Compound; Symmetry; Functional; Result; expt.
KOH·2H2O; P4/nmm, #129; r²SCAN+rVV10; magnetic moment 0.00 μB/atom; -
Si4H; P2/m; PBE; volume 21.5 Å³/atom; -
calcium titanium nitride CaTiN2; P4/nmm, #129; r2SCAN; volume 13.4 Å³/atom; CaTiN2 (Pmmn): volume = 13.41 Å³/atom (293 K, diffraction)
AlAs; Pbam; r²SCAN+rVV10; "volumetric mass density 3.65 g/cm3; decomposition energy (negative if stable) 46 meV atom⁻¹; cohesive energy per atom 3.96 eV/atom"; "AlAs (F-43m): cohesive energy = 3.82 eV per atom (with the zero-point energy taken out); AlAs (phase not stated): density = 3760 kg/m³ (4 K)"
tetragonal lithium indium oxide; -; PBE; theoretical min. direct gap 2.36 eV; -
sodium gold oxide Na3AuO2; P4_2/mnm, #136; DD-r²SCANH with spin-orbit coupling; theoretical Eg 4.25 eV; -
LiSrVO4; P21; r²SCAN+rVV10; formation energy from the elements -2.88 eV/atom; -
zinc aluminum selenide; Fd-3m, #227; r2SCAN; "shear elastic modulus 39 GPa; E 100 GPa"; -
CsMnCl3; Pm-3m; r²SCAN+U fit to orders; "width of the magnon spectrum from mapping the energies of magnetic orders onto a spin model 11 meV; Curie-Weiss temperature from energy mapping -133 K; magnon velocity vm by energy-mapping analysis 4.9 km s⁻¹; mean-field Néel temperature T_N from energy mapping 106 K"; CsMnCl3 (trigonal, R-3m): Curie-Weiss temperature = -145 K
RbCaO3(O2)2; Pm; r2SCAN; "volumetric mass density 3.01 g/cm3; decomposition energy (negative if stable) 84 meV atom⁻¹; cohesive energy per atom 3.48 eV/atom"; -
cesium nickel oxide Cs9Ni8O17; P1, #1; r2SCAN; theoretical Eg 0.00 eV; -
uranium vanadium oxide UVO5; Pma2, #28; r²SCAN+rVV10; "maximum local magnetic moment 0.86 μ_B; magnetisation μ0M 0.00 T; energy of the lowest non-ferromagnetic order relative to the ferromagnetic state -11 meV per magnetic atom"; -